[PBE] fcc copper: density of states within about 0.4 eV of the Fermi energy = 0.341 states/eV per atom
[LDA] Al (Fm-3m): density of states within about 0.4 eV of the Fermi energy = 0.403 states/eV per atom, unscreened plasma energy averaged over polarisation directions = 12.58 eV, mean ρ0 × λ over crystal directions = 4.933 10⁻¹⁶ Ω m²; vs observed: plasma energy = 12.3 eV (Drude fit to optical data), product of resistivity and mean free path = 7.6 10⁻¹⁶ Ω m² (single crystal, by Fuchs' model, residual resistivity against thickness)
[PBEsol] pyrite-type palladium diantimonide: density of states within about 0.4 eV of the Fermi energy = 0.337 states/eV per atom
[SCAN] Mg6CdIn (P-6m2, No. 187): density of states within about 0.4 eV of the Fermi energy = 0.362 states/eV per atom, mixing enthalpy with respect to P63/mmc Mg3Cd and P63/mmc Mg3In = 5.140 meV/atom
[r²SCAN] MgZn (Pmma, No. 51): density of states within about 0.4 eV of the Fermi energy = 0.252 states/eV per atom
[PBEsol] LuZr2B6 (R-3m): density of states within about 0.4 eV of the Fermi energy = 0.179 states/eV per atom, Voigt–Reuss–Hill shear modulus = 227.8 GPa, Young's modulus (Voigt–Reuss–Hill average) = 513.6 GPa, highest Gamma-point phonon wavenumber of the calculated cell = 768.5 cm^-1, mixing enthalpy with respect to P6/mmm LuB2 and P6/mmm ZrB2 = -9.093 meV/atom, Poisson's ratio (Hill) = 0.128
[PBEsol] ScRh3 (Pm-3m): density of states within about 0.4 eV of the Fermi energy = 0.920 states/eV per atom, Voigt–Reuss–Hill shear modulus = 93.57 GPa, Young's modulus (Voigt–Reuss–Hill average) = 244.8 GPa, second-order elastic constant C11 = 283.7 GPa, second-order elastic constant C12 = 177.6 GPa, second-order elastic constant C44 = 136.8 GPa
[PBEsol] SrCdO2 (P4/mmm, No. 123) (remark: doubtful): density of states within about 0.4 eV of the Fermi energy = 0.025 states/eV per atom
[RPBE] CuIr (P4/mmm): density of states within about 0.4 eV of the Fermi energy = 1.350 states/eV per atom
[PBE] FeAg3 (Pm-3m, No. 221) (remark: not the ground state): density of states within about 0.4 eV of the Fermi energy = 1.153 states/eV per atom, spin polarisation near the Fermi level = -76.57 %, highest spin moment of any atom = 2.909 μB
[PBEsol] B1 hafnium nitride: density of states within about 0.4 eV of the Fermi energy = 0.294 states/eV per atom, Voigt–Reuss–Hill shear modulus = 173.6 GPa, Young's modulus (Voigt–Reuss–Hill average) = 435.1 GPa, second-order elastic constant C11 = 667.0 GPa, second-order elastic constant C12 = 107.1 GPa, second-order elastic constant C44 = 124.8 GPa; vs observed: shear modulus = 141 GPa (isotropic average), Young's modulus = 464 GPa (NaCl type), C11 = 679 GPa (rock salt), C12 = 119 GPa (rock salt), C44 = 150 GPa (rock salt)
[SCAN] IrRh (P4/mmm, No. 123): density of states within about 0.4 eV of the Fermi energy = 1.026 states/eV per atom, ΔE_mix vs. Fm-3m Ir and Fm-3m Rh = -28.80 meV/atom